Computed values

Formula & Symmetry & System & Method & Remark & Electron affinity [eV] & observed \\
\hline
WSSe & P-3m1, no. 164 & two-dimensional crystal, 2 monolayers & PBE & - & 3.39 & - \\
(11-20) HgCdSeTe surface & R3m, no. 160 & film thickness 4.6 Å & PBE & - & 3.84 & - \\
(010) Al2LiNaSe4 surface & C222_1, no. 20 & film thickness 9.6 Å & PBEsol & - & 3.47 & - \\
PtSnSe4 & C2/m, no. 12 & two-dimensional crystal, 2 monolayers & r2SCAN+rVV10 & - & 4.93 & - \\
Cu2InScO4 & P-3m1 & (11-20) surface, 4.9 Å film & r2SCAN+D3(BJ) & - & 3.61 & - \\
NiClI & R3m, no. 160 & two-dimensional crystal, thickness 1 layer & optB88-vdW & doubtful & 4.80 & - \\
(11-20) Ga2BSbAs2 surface & P3m1, no. 156 & film thickness 9.7 Å & HSEsol & - & 4.09 & - \\
Cs2NiO2 & I4/mmm & (110) surface, 12.3 Å film & PBE & - & 2.31 & - \\
Ga2In2Te2SeS & - & two-dimensional crystal & PBE+D3(BJ) & - & 4.32 & - \\
hexagonal Na3Bi & P63/mmc & (0001) surface, 14.4 Å film & LDA & - & 2.45 & - \\
(11-20) wurtzite CdSe surface & P6_3mc, no. 186 & film thickness 6.5 Å & BLYP+D3(BJ) & - & 3.86 & CdSe (wurtzite, P63mc): electron affinity = 4.95 eV (300 K) \\
HfNBr & Pmmn, no. 59 & two-dimensional crystal, thickness 1 layer & PBE+D3(BJ) & - & 3.96 & - \\
CrOBr & - & two-dimensional crystal & revPBE & - & 4.51 & - \\
(11-20) ZnCdTe2 surface & R3m, no. 160 & film thickness 9.0 Å & PBE+D3(BJ) & - & 3.45 & - \\
γ-InSe & R3m, no. 160 & two-dimensional crystal, 2 monolayers & LDA & - & 4.99 & InSe (layered, R3m): electron affinity = 4.45 eV (few layers) \\
(110) zincblende MgO surface & - & film thickness 16.3 Å & HSE06+D3(BJ) & - & 2.17 & MgO (Fm-3m): electron affinity = 1.2 eV \\
(100) LaTeF surface & P4/nmm, no. 129 & film thickness 6.4 Å & PBE+D3(BJ) & - & 3.28 & - \\
(11-20) ZnMgO2 surface & P3m1, no. 156 & film thickness 9.9 Å & HSE06@PBE & - & 3.47 & - \\
zinc-blende AlP & F-43m & (110) surface, 7.7 Å film & revPBE+D3(BJ) & - & 4.38 & - \\
MoWO6 & Pm, no. 6 & two-dimensional crystal, 2 monolayers & optB86b-vdW & doubtful & 8.15 & - \\
In3ScTe4 & - & thin (100)-oriented layer, ~8 Å thick, outermost Te replaced by Se & HSE06 & - & 4.51 & - \\
ZnGeBr6 & R3, no. 146 & two-dimensional crystal, thickness 1 layer & HSE06@PBE & - & 5.27 & - \\
(11-20) AlGa2P3 surface & P3m1, no. 156 & film thickness 5.7 Å & HSE06@PBE & - & 4.88 & - \\
(110) ZnTe surface & - & film thickness 4.4 Å & HSE06@PBE & - & 2.78 & ZnTe (F-43m): electron affinity = 3.53 eV \\